Simulation summary

- monoclinic CdSiO$_3$ (space group Cm): HSE06@PBE computed band gap 2.46 eV; vs expt.: CdSiO3 (P21/c): band gap = 5.1 eV (powder, 10 K, synchrotron UV-VUV luminescence excitation edge)
- HgTe, thin (110)-oriented layer, about 12 Å thick, with Se for the outermost Te: DFT-LDA computed band gap 0.22 eV